Simulation summary

Calculations on Cu<sub>7</sub>Ge<sub>2</sub> (P2<sub>1</sub>/m) with DFT (r2SCAN) yield an atomic volume of 12.2 A^3/atom.
Calculations on BaCePd<sub>2</sub> (Pmmn) with DFT (r2SCAN) (remark: the magnetic order is undecided) yield a maximum on-site magnetic moment of 1.02 μB, a saturation magnetisation μ_0M_s of 0.13 T, a magnitude of the spin polarisation P at the Fermi energy of 20 % and an energy of the lowest non-ferromagnetic order relative to the ferromagnetic state of 0.0 meV per magnetic atom.
With DFT (r2SCAN), we obtain for Ag<sub>8</sub>Ru<sub>8</sub>O<sub>27</sub> (P-4m2) an elastic shear modulus of 75 GPa and a Young modulus of 192 GPa.
With DFT (r2SCAN), we obtain for GdSc<sub>3</sub>S<sub>6</sub> (P6<sub>3</sub>/m) a bulk elastic modulus of 74 GPa.
With r²SCAN+rVV10, from the elastic constants, we obtain for SbS (C2/c) a longitudinal sound velocity v<sub>l</sub> (polycrystalline average) of 2.15 km s⁻¹, a S-wave velocity V<sub>S</sub> of the polycrystalline aggregate of 1.15 km s⁻¹ and an elastic Debye temperature of 120 K.
Calculations on RbMgAlP<sub>2</sub> (P2/c) with DFT (r2SCAN) yield an atomic volume of 24.6 A^3/atom.
With DFT (r2SCAN), we obtain for the (11-20) surface plane of Ga<sub>3</sub>Al<sub>5</sub>O<sub>12</sub> (R3c) a specific surface energy of 2.02 J/m².
With DFT (r2SCAN), we obtain for Hf3TaNi4InSn3 (P-4m2) a mass per unit volume of 10.70 g/cc, a formation energy with respect to competing phases of 32 meV/atom and an E<sub>coh</sub> per atom of 5.35 eV/atom.
Calculations on Ti8Co17Al7 (Fm-3m) with DFT (r2SCAN) yield a maximum on-site magnetic moment of 2.27 μB, a saturation magnetisation μ_0M_s of 0.42 T, a magnitude of the spin polarisation P at the Fermi energy of 100 % and an energy of the lowest non-ferromagnetic order relative to the ferromagnetic state of 11 meV per magnetic atom.
With optB86b-vdW, we obtain for Na<sub>2</sub>Li<sub>7</sub>Sb<sub>3</sub> (P-3m1) a magnetization M of 0.00 μB/atom.
Calculations on LaHfF<sub>7</sub> (P2<sub>1</sub>/c) with DFT (r2SCAN) yield an atomic volume of 16.9 A^3/atom.
Calculations on the (010) surface of Ca3Zn2Ge3 (Cmcm) with DFT (r2SCAN) yield an adsorption energy of intact NH<sub>3</sub> (r²SCAN) of -0.84 eV.
With DFT (r2SCAN), we obtain for ZrFe<sub>2</sub>Si<sub>2</sub> (I4/mmm) a magnetization M of 1.01 μB/atom.
With DFT (r2SCAN), we obtain for La3Sb2Se3 (I4/mmm) an atomic volume of 29.3 A^3/atom.
Calculations on SbAsSeS<sub>2</sub> (P2<sub>1</sub>) with DFT (r2SCAN) yield a r2SCAN electronic dielectric constant of 7.97.
Calculations on NaCa<sub>2</sub>MgCo<sub>3</sub>Si<sub>3</sub> (P4/nmm) with r²SCAN+rVV10 yield a mass per unit volume of 3.46 g/cc, a formation energy with respect to competing phases of 32 meV/atom, an E<sub>coh</sub> per atom of 4.08 eV/atom and a density of states at the Fermi energy of 0.42 per eV per atom.
Calculations on Fe8Co8Ga5Te4 (P4/mmm) with DFT (r2SCAN) (remark: the magnetic order is undecided) yield a magnetization M of 0.00 μB/atom.
Calculations on Zn<sub>2</sub>SnSiN<sub>4</sub> (Pna2<sub>1</sub>) with r²SCAN+rVV10 yield a magnetization M of 0.00 μB/atom.
Calculations on KMnSiO<sub>2</sub>F<sub>4</sub> (P-1) with r²SCAN+U yield an atomic volume of 15.7 A^3/atom.
With DFT (r2SCAN), we obtain for YCuMg<sub>2</sub>S<sub>4</sub> (Cmcm) an enthalpy of formation of -1.58 eV/atom.
Calculations on the (210) surface plane of CsPaO<sub>3</sub> (Pm-3m) with r²SCAN+rVV10 yield a specific surface energy of 1.11 J/m².
Calculations on GdAlO<sub>3</sub> (P6<sub>3</sub>/mmc) with hybrid DFT (HSE06) yield a calculated smallest direct gap of 5.46 eV. Measurements on GdAlO3 (Pnma) find an optical gap of 7.08 eV (host exciton energy).
With DFT (r2SCAN), we obtain for Li<sub>2</sub>Ta<sub>7</sub>C<sub>6</sub>N<sub>2</sub> (P-3m1) an enthalpy of formation of -0.78 eV/atom.
With DFT (r2SCAN), we obtain for Ba<sub>2</sub>Zr<sub>2</sub>Al<sub>7</sub>Pb (P-3m1) a maximum on-site magnetic moment of 0.62 μB, a saturation magnetisation μ_0M_s of 0.00 T, a magnitude of the spin polarisation P at the Fermi energy of 0.00 % and an energy of the lowest non-ferromagnetic order relative to the ferromagnetic state of -9.1 meV per magnetic atom.